{"formula": "galena (PbS)", "sg": "Fm-3m", "xc": "rSCAN", "volume [Å³/atom]": 26.6, "expt.": "volume = 25.91 Å³/atom (150 K, diffraction)"}
{"formula": "A15 Nb₃Os", "xc": "PBEsol", "density [g/cm³]": 11.67, "mean distance to the nearest neighbour [Å]": 2.631, "lattice constant a [Å]": 5.111, "mean distance from the Nb site to its 14 nearest neighbours [Å]": 2.970, "expt.": "density = 11.59 g/cm³, a = 5.135 Å (diffraction)"}
{"formula": "anatase (titania)", "case": "(001)-plane biaxial strain: -1%", "xc": "PBE", "calculated smallest direct gap [eV]": 2.493, "expt.": "unstrained TiO2 (anatase, I41/amd): smallest direct gap = 3.5 eV"}
{"formula": "Zr3ScRu4", "sg": "Im-3m", "xc": "WC", "density of states within about 0.4 eV of the Fermi level [states/eV per atom]": 0.314}
{"formula": "osmium dioxide", "sg": "P4₂/mnm", "xc": "PBEsol", "density [g/cm³]": 11.69, "mean distance to the nearest neighbour [Å]": 1.945, "lattice constant a [Å]": 4.454, "lattice constant c [Å]": 3.181, "mean distance from the Os site to its 6 nearest neighbours [Å]": 1.978, "expt.": "density = 11.37 g/cm³ (tetragonal, 294 K), a = 4.51, c = 3.19 Å (tetragonal)"}
{"formula": "L12 scandium trialuminide", "case": "-4.5% equibiaxial strain in (110), other strain components zero", "xc": "PBEsol", "mean distance to the nearest neighbour [Å]": 2.750, "shortest distance from Al to its first shell of neighbours [Å]": 2.750, "longest distance from Al to its first shell of neighbours [Å]": 2.879}
{"formula": "NaCl-type calcium sulphide", "case": "under 3 GPa", "xc": "PBEsol+D3", "volume [Å³/atom]": 21.1, "expt.": "CaS (Fm-3m) at ambient pressure: volume = 23.03 Å³/atom (diffraction)"}
{"formula": "CdTl₂Te₄", "sg": "I-4", "xc": "PBE+D4", "calculated band gap [eV]": 0.00}
{"formula": "TaMo₃", "sg": "Cmmm", "xc": "rev-vdW-DF2", "density of states within about 0.2 eV of the Fermi level [states/eV per atom]": 0.483, "mean Fermi velocity [10⁵ m/s]": 7.100}
{"formula": "CuAu-ordered Ga₀.₅Al₀.₅As", "case": "uniaxially strained by +1.6% along [001], zero transverse strain", "xc": "AM05", "remark": "doubtful", "mean electron mass [m_e]": 0.07}
{"formula": "ZrWC2", "sg": "P-6m2", "xc": "PET-OMAD-S (machine-learned potential)", "shear modulus (Hill average) [GPa]": 160.8, "Young's modulus (Hill average) [GPa]": 405.4, "elastic constant C11 [GPa]": 507.9, "elastic constant C12 [GPa]": 160.9, "elastic constant C13 [GPa]": 165.5, "elastic constant C33 [GPa]": 541.0}
{"formula": "rock-salt strontium selenide", "case": "(001)-plane biaxial strain: -3.6%", "xc": "optB88-vdW", "volume [Å³/atom]": 28.8, "expt.": "unstrained SrSe (Fm-3m): volume = 30.23 Å³/atom (diffraction)"}
{"formula": "VNbC", "sg": "P3m1", "case": "on the lattice of TaNbC", "xc": "r²SCAN", "density of states within about 0.2 eV of the Fermi level [states/eV per atom]": 0.464, "shear modulus (Hill average) [GPa]": 77.86, "Young's modulus (Hill average) [GPa]": 194.2, "elastic constant C11 [GPa]": 291.3, "elastic constant C12 [GPa]": 76.51, "elastic constant C13 [GPa]": 44.11}
{"formula": "NbRu2Al", "sg": "Fm-3m", "case": "at 9 GPa", "xc": "PET-OMAD-S (machine-learned potential)", "shear modulus (Hill average) [GPa]": 139.0, "Young's modulus (Hill average) [GPa]": 355.8, "elastic constant C11 [GPa]": 454.9, "elastic constant C12 [GPa]": 176.8, "elastic constant C44 [GPa]": 138.9, "Poisson's ratio (Hill average)": 0.280}
{"formula": "fcc copper", "case": "(001)-plane biaxial strain: +0.8%", "xc": "RPBE", "resistivity times mean free path, ρλ (in the basal plane) [10⁻¹⁶ Ω m²]": 6.924, "resistivity times mean free path, ρλ (along c) [10⁻¹⁶ Ω m²]": 6.975, "energy relative to the unstrained cell [meV/atom]": 0.323, "mean in-plane stress, positive in tension [GPa]": 0.670}
{"formula": "AuAg₂Ga", "sg": "P-6m2", "xc": "PBEsol", "lowest optical phonon at the zone centre (negative if imaginary) [cm⁻¹]": 49.30, "resistivity from phonons at 300 K (in the basal plane) [μΩ cm]": 6.277, "resistivity from phonons at 300 K (along c) [μΩ cm]": 6.519, "electron-phonon coupling constant λ": 0.291, "electrons' mean free path at 300 K [nm]": 19.40}
{"formula": "HfZrNb₂N₄", "sg": "P-6m2", "xc": "PBE", "volume [Å³/atom]": 11.4}
{"formula": "NbMo₂", "sg": "I4/mmm", "xc": "rev-vdW-DF2", "volume [Å³/atom]": 16.5}
{"formula": "YNi2B2C", "sg": "I4/mmm", "xc": "r²SCAN", "energy of formation [eV/atom]": -0.59}
{"formula": "wurtzite zinc(II) oxide", "sg": "P6₃mc", "case": "uniaxial strain ε = +1% along [0001]", "xc": "PET-OMAD-S+D3(BJ) (machine-learned potential)", "volume [Å³/atom]": 11.6, "expt.": "unstrained ZnO (P63mc): volume = 11.90 Å³/atom (293 K, diffraction)"}
{"formula": "CaCu5-type LaCu₅", "xc": "PET-OMAD-S (machine-learned potential)", "volume [Å³/atom]": 15.3}
{"formula": "sodium", "sg": "Im-3m", "xc": "PBEsol", "remark": "doubtful", "volume [Å³/atom]": 36.3, "expt.": "volume = 39.49 Å³/atom (293 K, diffraction)"}
{"formula": "cubic triniobium tin", "xc": "r²SCAN", "volume [Å³/atom]": 18.6, "expt.": "volume = 18.33 Å³/atom (diffraction)"}
{"formula": "ordered Zr₀.₇₅Ti₀.₂₅O₂", "sg": "C222", "xc": "PET-OMAD-S (machine-learned potential)", "volume [Å³/atom]": 13.4}
{"formula": "WTaC₂", "sg": "Imm2", "xc": "PBEsol", "energy of formation [eV/atom]": -0.25}
{"formula": "Rb2PtS2", "sg": "Immm", "xc": "PBEsol", "remark": "without LO-TO splitting", "top optical phonon [cm-1]": 349}
{"formula": "hexagonal diamond Si", "sg": "P63/mmc", "xc": "PBEsol+SOC", "calculated smallest direct gap [eV]": 0.946, "expt.": "Si (phase not stated): smallest direct gap = 3.4 eV (4 K)"}
{"formula": "LaRh₂Ge₂", "sg": "I4/mmm", "xc": "WC", "calculated band gap [eV]": 0.00}
{"formula": "matlockite-type PbFI", "xc": "PET-OMAD-S (machine-learned potential)", "volume [Å³/atom]": 26.4, "expt.": "volume = 26.33 Å³/atom (293 K, diffraction)"}
{"formula": "scandium borate", "sg": "R-3c", "case": "lattice fixed to that of LuBO₃", "xc": "r²SCAN", "mean electron mass [m_e]": 1.80}
{"formula": "delta-TiCu", "xc": "MACE-MPA-0 (machine-learned potential)", "elastic constant C44 [GPa]": 74.24, "Poisson's ratio (Hill average)": 0.367, "expt.": "TiCu (amorphous): Poisson's ratio = 0.36 (293 K)"}
{"formula": "La₄P₃Te", "sg": "Pm-3m", "xc": "LDA", "density of states within about 0.4 eV of the Fermi level [states/eV per atom]": 0.252, "energy of mixing from LaTe and LaP in the Fm-3m structure [meV/atom]": 28.69}